BiLiO₂ in R3̄m, #166 by BLYP -> average electron effective mass 0.36 m0
ordered AlTe₀.₅Se₀.₅ in R3m, #160 by B3LYP -> calculated E_g 2.0 eV
wurtzite ZnO in P63mc by MS2 -> atomic volume 12 Å3/atom [experimental value: volume = 11.90 Å³/atom (298 K, diffraction)]
CuH₂Li in P4/mmm, #123 by GGA-PBE -> electronic DOS in a window of about ±0.2 eV centered on the Fermi energy 0.062 states/eV per atom
CGe₈Si₇ in Cm, #8, -0.8% uniaxial strain along [001] by PET-OMat-S (machine-learned potential) -> atomic volume 20 Å3/atom
Al₆As₆GaSb in R3m, #160, -0.5% biaxial strain in the (0001) plane by GFN1-xTB (tight binding) -> strain energy per atom 0.442 meV atom⁻¹, average in-plane stress (tensile positive) -0.634 GPa
TiSiO4 in Cmmm, on the lattice of SnSiO4 by GGA-PBEsol -> lowest zone-center optical phonon frequency (negative if imaginary) -136.7 1/cm
NbZr2CN2 in I4mm by GGA-PBEsol -> electronic DOS in a window of about ±0.2 eV centered on the Fermi energy 0.311 states/eV per atom